{"compound": "C3H6N8O6", "space_group": "P-1", "system": "at 1 GPa", "method": "PBEsol+D3(BJ)", "calculated smallest valence-to-conduction band gap at the same k-point [eV]": 1.927}
{"compound": "La2Sn2O7", "space_group": "Fd-3m", "system": "+1.5% uniaxial strain along [110]", "method": "HSEsol", "calculated smallest valence-to-conduction band gap at the same k-point [eV]": 4.261, "lab value": "unstrained La2Sn2O7 (cubic, Fd-3m): optical gap = 3.93 eV (hydrothermal powder, 13 nm crystallites, from absorption edge, UV-vis diffuse reflectance)"}
{"compound": "fergusonite LaNbO4", "space_group": "C2/c, No. 15", "system": "shear strain of +2.25% between the [100] and [010] directions", "method": "DSH", "calculated smallest valence-to-conduction band gap at the same k-point [eV]": 6.775, "lab value": "unstrained LaNbO4 (monoclinic fergusonite, C2/c): band gap = 4.35 eV (powder, UV-vis diffuse reflectance)"}
{"compound": "trigonal Sn2TiS4Se2", "space_group": "P3m1, No. 156", "method": "HSE06+D3", "calculated smallest valence-to-conduction band gap at the same k-point [eV]": 1.010}
{"compound": "NiAs-type BaO", "space_group": "P63/mmc, No. 194", "system": "at p = 12 GPa", "method": "hybrid DFT (HSE06)", "calculated smallest valence-to-conduction band gap at the same k-point [eV]": 3.754, "lab value": "BaO (NaCl type, Fm-3m) at ambient pressure: smallest direct gap = 3.98 eV (single crystal, 2 K, direct gap at X point)"}
{"compound": "monoclinic CaGa4O7", "space_group": "C2/c, No. 15", "system": "under uniaxial strain of +0.8% in the [100] direction", "method": "DFT-PBEsol", "calculated smallest valence-to-conduction band gap at the same k-point [eV]": 2.675}
{"compound": "orthorhombic SiH3Cl", "space_group": "Cmc21, No. 36", "method": "HSE12", "calculated smallest valence-to-conduction band gap at the same k-point [eV]": 7.352}
{"compound": "orthorhombic AlGa2N3", "space_group": "Cmc21, No. 36", "method": "HSEsol", "calculated smallest valence-to-conduction band gap at the same k-point [eV]": 3.998, "lab value": "AlGa2N3 (alloy, P63mc): band gap = 4.09 eV (film, photoluminescence peak)"}
{"compound": "Sn2GeC", "space_group": "I-42d", "method": "r2SCANh", "calculated smallest valence-to-conduction band gap at the same k-point [eV]": 0.504}
{"compound": "monoclinic Sr2PbB3P3O15", "space_group": "C2, No. 5", "system": "+3% [100] uniaxial strain, lateral dimensions fixed", "method": "r2SCAN+rVV10", "calculated smallest valence-to-conduction band gap at the same k-point [eV]": 5.592}
{"compound": "RbSr2BiO5", "space_group": "Immm", "method": "DFT (r2SCAN)", "calculated smallest valence-to-conduction band gap at the same k-point [eV]": 1.801}
{"compound": "C22F14", "space_group": "P21/c", "system": "-3% biaxial strain in the (010) plane", "method": "r2SCAN+rVV10", "calculated smallest valence-to-conduction band gap at the same k-point [eV]": 0.562, "lab value": "C22F14 (P21/c): band gap = 2.5 eV (film, 10 nm)"}
{"compound": "CaTa2O6", "space_group": "P4/mmm", "method": "DFT (r2SCAN)", "calculated smallest valence-to-conduction band gap at the same k-point [eV]": 3.249}
{"compound": "Ba4Ta2O9", "space_group": "P63/m", "system": "+2.4% uniaxial strain along [1-100], other dimensions held", "method": "hybrid DFT (HSE06)", "calculated smallest valence-to-conduction band gap at the same k-point [eV]": 5.552}
{"compound": "scheelite SrWO4", "method": "hybrid DFT (HSE06)", "calculated smallest valence-to-conduction band gap at the same k-point [eV]": 6.086}
{"compound": "monoclinic Se2S", "space_group": "C2, No. 5", "method": "M06-SX", "calculated smallest valence-to-conduction band gap at the same k-point [eV]": 2.699, "directionally averaged hole effective mass (harmonic mean) [m₀]": 0.498}
{"compound": "tetragonal LiLa2AgO2S2", "space_group": "P-4m2, No. 115", "method": "DFT (r2SCAN)", "calculated smallest valence-to-conduction band gap at the same k-point [eV]": 2.752}
{"compound": "Sr2BiNbO6", "space_group": "C2/m", "method": "mBJ", "calculated smallest valence-to-conduction band gap at the same k-point [eV]": 2.692}
{"compound": "triclinic C10H14O4Pt", "space_group": "P-1, No. 2", "method": "HSE06+D3", "calculated smallest valence-to-conduction band gap at the same k-point [eV]": 3.744}
{"compound": "orthorhombic Al5GaP5As", "space_group": "Pmm2, No. 25", "method": "DD-r2SCANH", "calculated smallest valence-to-conduction band gap at the same k-point [eV]": 2.474}
{"compound": "W3MoO12", "space_group": "I4mm", "system": "+2% biaxial strain in the (110) plane, other dimensions held", "method": "evGW0@PBEsol", "calculated smallest valence-to-conduction band gap at the same k-point [eV]": 1.355}
{"compound": "Pb3ZnSSe3", "space_group": "Cm", "method": "hybrid DFT (HSE06)", "calculated smallest valence-to-conduction band gap at the same k-point [eV]": 1.804, "arithmetic mean of the Voigt and Reuss shear moduli [GPa]": 13.07, "E_Hill [GPa]": 33.46, "Hill-averaged Poisson ratio": 0.280, "polycrystalline longitudinal elastic wave velocity v_l [km/s]": 2.490, "v_t (polycrystal) [km/s]": 1.376}
{"compound": "tetragonal Cu2ZnGeTe4", "space_group": "I-42m, No. 121", "system": "(110)-plane biaxial strain: -0.5%", "method": "hybrid DFT (HSE06)", "calculated smallest valence-to-conduction band gap at the same k-point [eV]": 0.492}
{"compound": "C7H3F2N", "space_group": "P21/m", "system": "at 1.5 GPa", "method": "rVV10", "calculated smallest valence-to-conduction band gap at the same k-point [eV]": 3.156}